First-principles data

In2Al2AsBi3 (P3m1), lattice parameters set to In2Al2AsSb3 values
functional: LC-ωPBE
calculated VBM–CBM gap: 4.02 eV

CuInGeS4 (I-4), +3% (100) biaxial strain, out-of-plane dimension fixed
functional: TASK
calculated VBM–CBM gap: 1.82 eV

ordered Sr0.5Ca0.5S (R-3m), +3% (10-10) biaxial strain, out-of-plane dimension fixed
functional: HSE06
calculated VBM–CBM gap: 3.47 eV

ordered In0.5Ga0.5P (R3m)
functional: HSE03
calculated VBM–CBM gap: 1.45 eV
expt.: In0.5Ga0.5P (phase not stated): band gap = 1.83 eV (p-type)

Cs2CdCl3I (I4mm)
functional: HISS+SOC
calculated VBM–CBM gap: 3.92 eV

8H-ZnS, under 3 GPa
functional: HSE06
calculated VBM–CBM gap: 3.56 eV
expt.: ZnS (8H, P63mc) at ambient pressure: band gap = 3.83 eV

SrTiSb (I4/mmm), +1% biaxial strain in the (110) plane, other dimensions held
functional: PBEsol
calculated VBM–CBM gap: 0.00 eV

Ta2SiP (P4mm), on the lattice of W2SiP
functional: HSE06
calculated VBM–CBM gap: 0.00 eV

SnSiC (P-3m1), lattice parameters set to GeSiC values
functional: MS1
calculated VBM–CBM gap: 0.00 eV

AlN (Fm-3m), +0.5% biaxial strain in the (001) plane
functional: PBEsol+D3(BJ)
calculated VBM–CBM gap: 4.41 eV
expt.: unstrained AlN (hexagonal, P63mc): band gap = 6.0 eV

SiO2 (Cc), biaxially strained by +1.6% in the (010) plane
functional: HSE06
calculated VBM–CBM gap: 7.43 eV
expt.: unstrained SiO2 (α-quartz, P3121): band gap = 8.9 eV

Cu-Zn-Ga compound Cu3ZnGa2 (P4/mmm)
functional: SCAN
calculated VBM–CBM gap: 0.00 eV

Ba-Pt-Au compound Ba2PtAu (Amm2)
functional: LDA
calculated VBM–CBM gap: 0.00 eV

Cu4Ni2Sn3Sb3 (copper nickel tin antimonide) (R32)
functional: HSE06
calculated VBM–CBM gap: 0.00 eV

Ti3GaN2 (titanium gallium nitride) (P6_3/mmc)
functional: HSE06
calculated VBM–CBM gap: 0.00 eV

Ti-V-W compound Ti2VW (Fm-3m)
functional: r2SCAN+D3(BJ)
calculated VBM–CBM gap: 0.00 eV

Rh-Pt-Au-Zn compound Rh3Pt3Au2Zn4 (I4/mmm), -1.6% axial strain in the [001] direction
functional: HSE06
calculated VBM–CBM gap: 0.00 eV

Ag4TiTe4 (I-42m), -4.5% biaxial strain in the (110) plane
functional: HISS+SOC
calculated VBM–CBM gap: 1.52 eV

Ga2AlAsP4 (Amm2)
functional: HSE06
calculated VBM–CBM gap: 0.00 eV

Ge3S2Se2Te2 (P3m1), lattice parameters set to Hf3S2Se2Te2 values
functional: HSE06
calculated VBM–CBM gap: 0.00 eV

Bi2Te3 (bismuth telluride) (C2/m)
functional: HSE06+D3(BJ)
calculated VBM–CBM gap: 0.86 eV
expt.: Bi2Te3 (phase not stated): band gap = 0.15 eV (approximate value)

Na2Pd3O4 (sodium palladium oxide) (Immm)
functional: HSE06
calculated VBM–CBM gap: 1.96 eV

Y2S3 (yttrium sulfide) (R-3)
functional: HSE12+SOC
calculated VBM–CBM gap: 3.58 eV
expt.: Y2S3 (monoclinic, P21/m): band gap = 2.58 eV

MgHg2ZnTe4 (P-4m2)
functional: HSE06
calculated VBM–CBM gap: 1.13 eV

TeO3 (R-3c), +3% uniaxial strain along [0001]
functional: HSE06
calculated VBM–CBM gap: 2.62 eV
expt.: unstrained TeO3 (R-3c): optical gap = 3.1 eV (at an unstated temperature, by diffuse reflectance)

AgHg2InTe4 (I-42m)
functional: HSE06
calculated VBM–CBM gap: 0.45 eV

HfTiSnO6 (P312), at 1.5 GPa
functional: HISS
calculated VBM–CBM gap: 4.49 eV

Zn-Ag-Al compound Zn2Ag2Al (I4/mmm)
functional: LDA (VWN)
calculated VBM–CBM gap: 0.00 eV

CaTlN (P4/nmm)
functional: r2SCAN+D3(BJ)
calculated VBM–CBM gap: 0.00 eV

Hf4N (Cmmm), on the lattice of Ti4N
functional: HISS
calculated VBM–CBM gap: 0.00 eV

hexagonal WC (P-6m2), +4.5% shear, axes [0001] and [11-20]
functional: PBEsol
calculated VBM–CBM gap: 0.00 eV
expt.: unstrained WC (P-6m2): band gap = 0 eV (a metal, no gap)

ordered Ga0.5Al0.5BN2 (R3m), under 20 GPa
functional: r2SCAN+rVV10
calculated VBM–CBM gap: 3.09 eV